* zinc-blende Sn0.5Ge0.5: LDA (remark: without LO-TO splitting) highest zone-center phonon 232 cm-1
* Sc3GaSi (#221): PBE (remark: without LO-TO splitting) highest zone-center phonon 470 cm-1
* ordered Na0.25Rb0.75H (#47): LDA (remark: without LO-TO splitting) highest zone-center phonon 844 cm-1
* AgCoAl (#107), ε_biax = +1.5% in the (001) plane: PBEsol (remark: without LO-TO splitting) highest zone-center phonon 311 cm-1
* Si3Ge2Sn (#156), ε_biax = -0.5% in the (0001) plane: GFN1-xTB (tight binding) (remark: without LO-TO splitting) highest zone-center phonon 452 cm-1
* Hf2Zr3VN6 (#156): PET-OMAD-S (machine-learned potential) (remark: without LO-TO splitting) highest zone-center phonon 649 cm-1
* smithsonite (ZnCO3), +1.6% (0001) biaxial strain, out-of-plane dimension fixed: PBEsol (remark: without LO-TO splitting) highest zone-center phonon 1379 cm-1 [expt.: unstrained ZnCO3 (R-3c): highest zone-centre phonon = 1408 cm⁻¹ (powder, Raman)]
* YGa2 (P6/mmm), -1.5% uniaxial strain along [0001]: LDA (remark: without LO-TO splitting) highest zone-center phonon 282 cm-1
* Mn2PtNi (#47), ε_biax = +1.5% in the (001) plane: RPBE (remark: doubtful; without LO-TO splitting) highest zone-center phonon 273 cm-1
* GeScSbSe4 (I-4m2): MACE-MPA-0 (machine-learned potential) (remark: without LO-TO splitting) highest zone-center phonon 169 cm-1
* InGaSb2 (P3m1): PET-OMAD-S (machine-learned potential) (remark: without LO-TO splitting) highest zone-center phonon 197 cm-1
* Fe2Co3Pt (#65): PET-OMat-S (machine-learned potential) (remark: without LO-TO splitting) highest zone-center phonon 273 cm-1
* Te3MoO12 (Pmm2): CHGNet 0.3.0 (machine-learned potential) (remark: without LO-TO splitting) highest zone-center phonon 879 cm-1
* ordered Mo0.25W0.75S2 (#160): PBE+D3(BJ) (remark: without LO-TO splitting) highest zone-center phonon 444 cm-1
* zinc-blende InP, ε_biax = +1.2% in the (001) plane: Vashishta (force field) (remark: without LO-TO splitting) highest zone-center phonon 312 cm-1 [expt.: unstrained InP (zinc blende, F-43m): highest zone-centre phonon = 302 cm⁻¹ (confocal micro-Raman)]
* Sn3GeS4Se4 (P-3m1): PET-OMAD-S+D3(BJ) (machine-learned potential) (remark: without LO-TO splitting) highest zone-center phonon 343 cm-1
* Ag2I3 (R-3c): PET-MAD-S 1.6 (machine-learned potential) (remark: without LO-TO splitting) highest zone-center phonon 121 cm-1
* ordered Sc0.8Ga0.2N (#139): r2SCAN (remark: without LO-TO splitting) highest zone-center phonon 724 cm-1
* purple gold (AuAl2), -1.5% [001] uniaxial strain: PBEsol (remark: without LO-TO splitting) highest zone-center phonon 279 cm-1
* AgCuO (#67), under 10 GPa pressure: PBEsol (remark: without LO-TO splitting) highest zone-center phonon 655 cm-1
* Li2AgPd (#225): PET-MAD-S 1.6 (machine-learned potential) (remark: without LO-TO splitting) highest zone-center phonon 412 cm-1
* Si3C (P-4m2), +3.6% biaxial strain in the (001) plane: PBEsol (remark: without LO-TO splitting) highest zone-center phonon 585 cm-1
* merenskyite (PdTe2), under 6 GPa pressure: PBEsol (remark: without LO-TO splitting) highest zone-center phonon 198 cm-1
* YGaN2 (#141): PBE (remark: without LO-TO splitting) highest zone-center phonon 619 cm-1
* PdFe (#166): MACE-MPA-0 (machine-learned potential) (remark: without LO-TO splitting) highest zone-center phonon 225 cm-1
* AuHO2, sheet: r2SCAN+D3(BJ) (remark: without LO-TO splitting) highest zone-center phonon 1932 cm-1
* H2CdO2 (P-3m1), -1.6% biaxial strain in the (0001) plane: LDA (remark: without LO-TO splitting) highest zone-center phonon 3499 cm-1 [expt.: unstrained H2CdO2 (P-3m1): highest zone-centre phonon = 3607 cm⁻¹ (powder, infrared absorption)]
* Nb8CN7 (#12): PET-OMAD-S (machine-learned potential) (remark: without LO-TO splitting) highest zone-center phonon 727 cm-1
* TaPbSe2 (#187), -2% [11-20] uniaxial strain: r2SCAN (remark: without LO-TO splitting) highest zone-center phonon 280 cm-1
* wurtzite InN (#186), ε_biax = +1.5% in the (10-10) plane: GFN1-xTB (tight binding) (remark: without LO-TO splitting) highest zone-center phonon 425 cm-1 [expt.: InN (F-43m): highest zone-centre phonon = 457 cm⁻¹ (film, Raman scattering)]
* PbCdS2 (#166): PET-MAD-S 1.6 (machine-learned potential) (remark: without LO-TO splitting) highest zone-center phonon 260 cm-1
* GeSi2 (P3m1): PBEsol (remark: without LO-TO splitting) highest zone-center phonon 485 cm-1